orthorhombic PdSr (Cmcm, #63) | DFT (r2SCAN) | volume 27 A^3/atom
tetragonal CuAgI2 (I-42d, #122) | DFT (r2SCAN) | bulk modulus B 36 GPa
triclinic NiZn16Tl15Li16S32 (P1, #1) | r2SCANh (remark: the magnetic order is undecided) | magnetic moment per atom 0.0 Bohr magnetons per atom
La2SnO5 (Pnma) | DFT (r2SCAN) | mass per unit volume 6.04 g/cc | decomposition energy ΔEd (compound minus competing phases) 47 meV per atom | atomization energy per atom 6.20 eV per atom
tetragonal GaCd2AgO4 (I-42m, #121) | DFT (r2SCAN) | ΔEf -1.3 eV per atom
trigonal Pb2Ti6O (P-3m1, #164), (0001) face | RPBE | F adsorption energy (RPBE) -2.60 eV
cubic TiCo2Si (Fm-3m, #225), pair: Si Ti | PET-OMATPES, in a cluster expansion on structures that the potential relaxed and DFT didn't (remark: or higher) | disordering temperature T_dis (MLIP-CE) 4000 K | T for full site disorder (MLIP-based CE) 4000 K
Cu2HgGeTeS3 (Cm) | hybrid DFT (HSE06) | calculated electronic band gap 0.9 eV
rhombohedral AgSmO2 (R-3m, #166) | hybrid DFT (HSE06) (remark: 4f moments left out) | magnetic moment per atom 0.0 Bohr magnetons per atom
natisite-type VLi2SiO5 | hybrid DFT (HSE06) | volume 10 A^3/atom; vs expt.: volume 9.98 Å³/atom (293 K, diffraction)
CaTeF6 (Fm-3m) | hybrid DFT (HSE06) | calculated electronic band gap 5.8 eV
monoclinic WO9S2 (P2_1/c, #14) | DFT (r2SCAN) | ΔEf -1.6 eV per atom
PtSi29N40 (P1) | r2SCAN0 | ΔEf -1.2 eV per atom
tetragonal Zr3Te (I-4, #82) | DFT (PBEsol) | ΔEf -0.6 eV per atom
B2 IrAl (Pm-3m), (110) surface | DFT (r2SCAN) | surface energy σ 2.0 J/m^2
TmPd6Bi (P4/mmm) | DFT (r2SCAN) | ΔEf -0.6 eV per atom
monoclinic ZnCu2GeTe2S2 (C2, #5) | hybrid DFT (HSE06) | calculated electronic band gap 0.8 eV
CdBe2Se3 (Fdd2) | G0W0 with spin-orbit coupling | calculated electronic band gap 3.8 eV
Mo36CuGa18C18 (Amm2), no spin | DFT (r2SCAN) | ΔEf -0.1 eV per atom
CsTaSBr4 (C2), (100) surface | band alignment (HSE06, as a correction to r2SCAN+rVV10) | limiting carrier injection barrier from rutile TiO2 (HSE06) -0.94 eV | HSE06 hole injection barrier from rutile TiO2 -0.94 eV | HSE06 electron injection barrier from rutile TiO2 at the most stable facet 0.58 eV
tetragonal GaMg2AgS4 (I-42m, #121) | DFT (r2SCAN) | volume 22 A^3/atom
Cu48AlSn15 (Fmm2) | DFT (r2SCAN) | bulk modulus B 125 GPa
triclinic W2Nb3Ta8 (P-1, #2), (11-3) face | DFT (r2SCAN) | work function φ 4.8 eV
rhombohedral Ga15Zn8BO32 (R-3m, #166) | r2SCANh | mass per unit volume 6.19 g/cc | decomposition energy ΔEd (compound minus competing phases) 76 meV per atom